DFT results

triclinic BaSrB2O5 (P1)
functional: SG4
orientationally averaged electronic relative permittivity ε_r,∞: 2.961
long-wavelength refractive index n_∞ averaged over polarisation directions: 1.721

tetragonal Rb2HgGeSe4 (I-4)
functional: r2SCAN+D3(BJ)
orientationally averaged electronic relative permittivity ε_r,∞: 5.521
long-wavelength refractive index n_∞ averaged over polarisation directions: 2.350

orthorhombic NaAlPoTe (Ima2)
functional: r²SCAN
orientationally averaged electronic relative permittivity ε_r,∞: 7.209
long-wavelength refractive index n_∞ averaged over polarisation directions: 2.685

triclinic InBi2AsTa4O16 (P1)
functional: N12
orientationally averaged electronic relative permittivity ε_r,∞: 5.567
long-wavelength refractive index n_∞ averaged over polarisation directions: 2.360

SrCuH3 (Cmc21), at 2.5 GPa
functional: GGA-PBEsol
remark: doubtful
orientationally averaged electronic relative permittivity ε_r,∞: 6.802
long-wavelength refractive index n_∞ averaged over polarisation directions: 2.608

In2O3 (Pbcn), +4.5% biaxial strain in the (001) plane
functional: r²SCAN
remark: doubtful
orientationally averaged electronic relative permittivity ε_r,∞: 5.038
long-wavelength refractive index n_∞ averaged over polarisation directions: 2.245
experiment: unstrained In2O3 (Ia-3): electronic permittivity 3.95, refractive index 1.95 (at 1250 nm)

monoclinic Ba3SrHf2Se8 (C2)
functional: r²SCAN
orientationally averaged electronic relative permittivity ε_r,∞: 4.858
long-wavelength refractive index n_∞ averaged over polarisation directions: 2.204

tetragonal AgAlSnTe4 (I-4)
functional: GGA-PBEsol
remark: doubtful
orientationally averaged electronic relative permittivity ε_r,∞: 12.53
lattice thermal conductivity (κ_xx + κ_yy + κ_zz)/3 at 300 K: 1.916 W/mK
basal-plane (⊥ c) lattice thermal conductivity at T = 300 K: 1.775 W/mK
c-axis lattice thermal conductivity at 300 K: 2.199 W/mK
directionally averaged lattice thermal conductivity at 300 K without isotope scattering: 1.939 W/mK
long-wavelength refractive index n_∞ averaged over polarisation directions: 3.540

rock-salt TlBr (Fm-3m)
functional: r²SCAN
orientationally averaged electronic relative permittivity ε_r,∞: 4.519
long-wavelength refractive index n_∞ averaged over polarisation directions: 2.126
refractive index difference n_e − n_o: 0.000
experiment: TlBr (CsCl type, Pm-3m): refractive index 2.384 (at 650 nm); TlBr (Pm-3m): electronic permittivity 5.34 (290 K)

CaTiF6 (Fm-3m)
functional: N12
orientationally averaged electronic relative permittivity ε_r,∞: 2.081
long-wavelength refractive index n_∞ averaged over polarisation directions: 1.443
refractive index difference n_e − n_o: 0.000

cubic KTaO3 (Pm-3m), ε = +2.4% along [001], all other strain components zero
functional: LDA
orientationally averaged electronic relative permittivity ε_r,∞: 5.559
long-wavelength refractive index n_∞ averaged over polarisation directions: 2.358
refractive index difference n_e − n_o: 0.019
experiment: unstrained KTaO3 (Pm-3m): electronic permittivity 4.3 (single crystal, infrared reflectivity); unstrained KTaO3 (cubic perovskite, Pm-3m): refractive index 2.24 (single crystal, paraelectric phase)

rhombohedral RaSrBr4 (R-3m)
functional: r²SCAN
orientationally averaged electronic relative permittivity ε_r,∞: 3.050
long-wavelength refractive index n_∞ averaged over polarisation directions: 1.746
refractive index difference n_e − n_o: 0.001

InAl4Sb2P3 (Cm)
functional: GGA-PBEsol
remark: doubtful
orientationally averaged electronic relative permittivity ε_r,∞: 10.62
long-wavelength refractive index n_∞ averaged over polarisation directions: 3.259

Rb2ZnCdOSe2 (Cm)
functional: GGA-PBEsol
orientationally averaged electronic relative permittivity ε_r,∞: 5.055
long-wavelength refractive index n_∞ averaged over polarisation directions: 2.248

monoclinic ordered AgTe0.5S1.5 (Cc)
functional: GGA-PBEsol
remark: doubtful
orientationally averaged electronic relative permittivity ε_r,∞: 12.44
long-wavelength refractive index n_∞ averaged over polarisation directions: 3.527

MgHg2TeSSe (P21)
functional: r²SCAN
remark: doubtful
orientationally averaged electronic relative permittivity ε_r,∞: 7.726
long-wavelength refractive index n_∞ averaged over polarisation directions: 2.780